Simulation summary

Pt2ZrO6 (space group P42/mnm) by r²SCAN => volume 11.6 Å³/atom
cubic Li<sub>6</sub>La<sub>3</sub>Bi<sub>3</sub>Te<sub>4</sub>O<sub>24</sub> (space group I4<sub>1</sub>32) by r²SCAN => volume 12.7 Å³/atom
Zn2BeTe3 (space group Cc) by HSE06 => volume 26.6 Å³/atom
tetragonal Al<sub>2</sub>GeTe (space group I-42d) by r²SCAN => volume 26.8 Å³/atom
hexagonal Gd<sub>2</sub>O<sub>3</sub> (space group P-3m1) by HSE06 => volume 14.2 Å³/atom [experiment: Gd2O3 (Ia-3): volume 15.80 Å³/atom (293 K, diffraction)]
CuRhRuO4 (space group Imma) by r²SCAN => volume 11.0 Å³/atom
monoclinic TlCuPSe<sub>3</sub> (space group P2<sub>1</sub>/c) by r²SCAN => volume 26.2 Å³/atom [experiment: volume 24.70 Å³/atom (175 K, diffraction)]
LiNiH3 (space group Pm-3m) by r²SCAN => volume 6.6 Å³/atom
Hf<sub>2</sub>CSe MAX phase by r²SCAN => volume 15.8 Å³/atom
cinnabar-type HgSe (space group P3121) by HSEsol => volume 25.8 Å³/atom [experiment: HgSe (F-43m): volume 27.98 Å³/atom (diffraction)]
monoclinic Gd<sub>2</sub>Si<sub>2</sub>O<sub>7</sub> (space group C2/m) by r²SCAN => volume 13.5 Å³/atom [experiment: Gd2Si2O7 (P-1): volume 12.29 Å³/atom (diffraction)]
Mg4NiO5 (space group P63/mmc) by r²SCAN+U => volume 9.3 Å³/atom
monoclinic BaGaAlO<sub>4</sub> (space group P2<sub>1</sub>) by r²SCAN => volume 15.4 Å³/atom
monoclinic CuMgV<sub>2</sub>O<sub>7</sub> (space group P2/c) by r²SCAN+U => volume 12.4 Å³/atom
orthorhombic BeCN<sub>2</sub> (space group Cmc2<sub>1</sub>) by r²SCAN => volume 7.5 Å³/atom
rhombohedral Mg<sub>3</sub>Zr<sub>12</sub>N<sub>16</sub> (space group R-3m) by r²SCAN => volume 12.0 Å³/atom